Computed values

## Y8GaAl2 intermetallic in P-1, neutral vacancy on the Al sublattice, 33-atom cell
rev-vdW-DF2 results
DOS near EF (about ±0.4 eV): 1.179 states/eV per atom

## Sc2ZrIr9 intermetallic in P4/mmm, neutral vacancy on the Ir sublattice (site 3 of 4), 24-atom cell
DFT (PBEsol) results
DOS near EF (about ±0.4 eV): 0.878 states/eV per atom

## VPd3 in Pm-3m, Al substituting for Pd, 1 in 24
DFT (PBEsol) results
DOS near EF (about ±0.4 eV): 0.981 states/eV per atom
spin polarisation of the electronic states near the Fermi level: 81.37 %
net spin magnetization integrated over the cell: 11.9 μ_B
highest spin magnetic moment among all atomic sites: 1.552 μ_B

## LaAuBi2 in P4/nmm
AM05 results
DOS near EF (about ±0.4 eV): 0.404 states/eV per atom

## Nb6SnPb in Pm-3
DFT (LDA) results
DOS near EF (about ±0.4 eV): 1.139 states/eV per atom
Nb3Sn–Nb3Pb mixing energy (Pm-3n endmembers as reference): -1.903 meV atom⁻¹
ω_max(Γ) of the simulation cell: 209.2 cm⁻¹

## hafnium tin antimonide (Hf5SnSb2) in C2/c, Ge atom occupying a Sn lattice site, 1 in 4
r2SCAN+D3(BJ)-ATM results
DOS near EF (about ±0.4 eV): 0.624 states/eV per atom

## zirconium nickel silicide (Zr2NiSi3) in Fmmm, Ti atom occupying a Zr lattice site (next to 2 Ni and 10 Si), 1 in 8
hybrid DFT (HSE06) results
DOS near EF (about ±0.4 eV): 0.220 states/eV per atom

## Y8Ge5Te in I-4
DFT (r2SCAN) results
DOS near EF (about ±0.4 eV): 0.665 states/eV per atom

## Mn2AlB2 MAB phase
SCAN+rVV10 results
DOS near EF (about ±0.4 eV): 0.376 states/eV per atom
spin polarisation of the electronic states near the Fermi level: 40.16 %
highest spin magnetic moment among all atomic sites: 0.528 μ_B
experiment: ordered moment = 0.71 μB (for Mn, 1.6 K, neutron powder diffraction)

## L12 VCo3, Au atom occupying a vanadium lattice site, 1 in 8
DFT (r2SCAN) results
DOS near EF (about ±0.4 eV): 1.048 states/eV per atom

## Y4CNSe2 in P2/m
DFT (LDA) results
DOS near EF (about ±0.4 eV): 0.251 states/eV per atom

## YbIn intermetallic in Pm-3m, neutral Xe interstitial defect, 32-atom cell
DFT (r2SCAN) results
remark: doubtful: the average over energy may be far from the value at the Fermi level itself, and can even change the other way
DOS near EF (about ±0.4 eV): 4.545 states/eV per atom

## Hf4NbC2N3 in Cm, Cl atom occupying a C lattice site (site 1 of 2), 1 in 6
hybrid DFT (HSE06) results
DOS near EF (about ±0.4 eV): 0.251 states/eV per atom

## La6As2SeS3 in C2/m
hybrid DFT (HSE06) results
DOS near EF (about ±0.4 eV): 0.359 states/eV per atom

## HfAuAl intermetallic in P-6m2
SCAN results
remark: doubtful
DOS near EF (about ±0.4 eV): 0.464 states/eV per atom

## ScHf2Cu9 intermetallic in C2/m, Pd atom occupying a Cu lattice site (site 3 of 3), 1 in 27
DFT (r2SCAN) results
DOS near EF (about ±0.4 eV): 0.742 states/eV per atom

## MgPd6Zn5 intermetallic in Cmmm, neutral antisite Mg on the Zn sublattice (site 3 of 3), 36-atom cell
HSEsol results
DOS near EF (about ±0.4 eV): 0.195 states/eV per atom

## cobalt platinum palladium silicide (Co2PtPdSi2) in P4mm
DFT (PBEsol) results
DOS near EF (about ±0.4 eV): 0.837 states/eV per atom

## titanium gallium germanide (Ti4GaGe7) in C2, Si atom occupying a Ge lattice site (site 1 of 5), 1 in 28
WC results
DOS near EF (about ±0.4 eV): 0.294 states/eV per atom

## YTaAl intermetallic in P4/nmm, neutral antisite Ta on the Al sublattice, 24-atom cell
r2SCAN+SOC results
DOS near EF (about ±0.4 eV): 0.863 states/eV per atom

## AgPt3AlGa intermetallic in Pmc2_1
DFT (r2SCAN) results
DOS near EF (about ±0.4 eV): 0.301 states/eV per atom
Ag4AlGa–Pt4AlGa mixing energy (Pmc21 endmembers as reference): -61.57 meV atom⁻¹

## tantalum vanadium carbide (Ta3V2C5) in R-3m, neutral vacancy on the Ta sublattice (site 1 of 2), 40-atom cell
r2SCAN-L results
DOS near EF (about ±0.4 eV): 0.365 states/eV per atom

## rhombohedral B13C2, O atom occupying a B lattice site (next to 5 B and 1 C), 1 in 52
hybrid DFT (HSE06) results
DOS near EF (about ±0.4 eV): 0.110 states/eV per atom

## CaNi2RuO6 in R3, neutral Ni vacancy (site 2 of 2), 40-atom cell
DFT (PBEsol) results
remark: doubtful: the cell isn't fully relaxed
DOS near EF (about ±0.4 eV): 0.516 states/eV per atom
spin polarisation of the electronic states near the Fermi level: 8.60 %
net spin magnetization integrated over the cell: 7.787 μ_B
highest spin magnetic moment among all atomic sites: 1.169 μ_B